Compound, Space group, System, Functional, Result, lab value
OsAsP, Pmn21, -, DFT-r2SCAN, heat of formation -0.44 eV per atom, -
GdNaRb2F6, "I4/m, no. 87", substrate: InAs(001), r2SCAN+rVV10, strain ε at the optimal simple lattice match with InAs(001) 2 %; misfit strain for the best symmetry-preserving match to InAs(001) 2 %; minimum matching area on InAs(001) within 2% lattice mismatch 37 Å², -
strontiofluorite (strontium fluoride), -, -, r2SCAN+rVV10, cell volume per atom 16.0 A^3/atom, volume = 15.54 Å³/atom (diffraction)
Bi2Si2O7, "P-1, no. 2", "gap: HSE06, wavelength: 589, thickness: 500", "r2SCAN with independent particles and HSE06's gap, at 589 nm", index of refraction at λ = 589 nm (if hν is below the direct bandgap) 2.00; optical birefringence at λ = 589 nm (provided ħω is below the direct bandgap) 0.051, -
FeScSb, "Pnma, no. 62", -, DFT-r2SCAN, largest atomic magnetic moment 2.57 Bohr magnetons; spontaneous magnetization 0.40 T; modulus of the electron spin polarization P(EF) 79 %; energy gain of the FM state over the most stable alternative spin configuration 20.2 meV per magnetic atom, -
Li7ONTe, "Imma, no. 74", -, DFT-r2SCAN, mass per unit volume 2.76 g/cc; energy above the lowest-energy combination of other phases 68 meV/atom; E_coh 3.17 eV per atom, -
Cs5Co2O8, "C2/m, no. 12", -, r2SCAN+U, largest atomic magnetic moment 2.83 Bohr magnetons; spontaneous magnetization 0.00 T, -
ScZnCsS3, "Cmcm, no. 63", start: HSE06, derived from G₀W₀@HSE06, band gap increase from HSE06 to G0W0 0.89 eV, -
CaRu2B2, Fddd, -, DFT-r2SCAN, mass per unit volume 6.06 g/cc; E_coh 5.81 eV per atom; electronic DOS g(EF) 0.506 per eV per atom, -
Ni2Ta3C3, "P4/nmm, no. 129", -, DFT-r2SCAN, energy above the lowest-energy combination of other phases -2 meV/atom, -
Sn4V6Y, "R-3m, no. 166", no spin, DFT-r2SCAN, incompressibility 127 GPa, -
simple cubic phosphorus, -, -, DFT (LDA), heat of formation -0.03 eV per atom, P (red): formation enthalpy = -17.6 kJ/mol (298.15 K)
TiScO3, "Cc, no. 9", -, r2SCAN+U, heat of formation -3.52 eV per atom, -
NiSiO3, R-3, -, r2SCAN+U, heat of formation -2.28 eV per atom, -
rutile TiO2, P42/mnm, -, DFT-PBE, magnetic moment per atom 0.00 μB/atom, -
Li2KAs, "Pmmn, no. 59", -, the RPA on formation and cohesion (on PBEsol's orbitals), energy of formation from the elements within the RPA -0.69 eV per atom; E_coh (RPA) 2.34 eV per atom, -
PbTlKO2, "C2/m, no. 12", -, r2SCAN+rVV10, cell volume per atom 20.4 A^3/atom, -
Cr2Co3Li3O8, "F222, no. 22", -, r2SCAN+U, heat of formation -1.89 eV per atom, -
beryllium nitride, "Ia-3, no. 206", -, DFT-r2SCAN, calculated Eg (direct) 3.99 eV, "Be3N2 (Ia-3): band gap = 3.8 eV (film, ellipsometry)"
GaGd3O6, "Cmc21, no. 36", -, DFT-HSE06, calculated Eg (direct) 5.46 eV; mass per unit volume 7.63 g/cc; energy above the lowest-energy combination of other phases -5 meV/atom, -
NaCuBr4, P-1, -, DFT-HSE06, calculated electronic band gap 0.83 eV, -
rock-salt magnesium polonide, -, -, HSEsol, calculated Eg (direct) 1.30 eV; mass per unit volume 6.90 g/cc; energy above the lowest-energy combination of other phases 23 meV/atom, "MgPo (NiAs type, P63/mmc): density = 6.7 g/cm³ (calculated from lattice parameters)"
ordered Cs0.5K0.5AsO3, "C2, no. 5", -, DFT-r2SCAN, mass per unit volume 3.51 g/cc; energy above the lowest-energy combination of other phases 21 meV/atom; E_coh 4.08 eV per atom, -
Fe2Mn3O8, "C2/m, no. 12", -, r2SCAN+U, cell volume per atom 11.6 A^3/atom, -